Simulation summary

rutile-type silicon(IV) oxide | HSE06@PBE | calculated E$_g$ (direct) 7.514 eV [lab value: optical gap 8.75 eV (single crystal, 290 K, optical absorption threshold)]
K2NiF4-type Ba$_2$O$_4$Zr | HSE06@PBE | calculated E$_g$ (direct) 5.116 eV
AlBNP (P3m1), -0.5% uniaxial strain along [1-100] | PBEsol | calculated E$_g$ (direct) 1.228 eV
zinc-blende beryllium selenide, +2.4% uniaxial strain along [110] | B3LYP | calculated E$_g$ (direct) 5.830 eV [lab value: unstrained BeSe (zincblende, F-43m): smallest direct gap 5.5 eV (direct gap at zone centre)]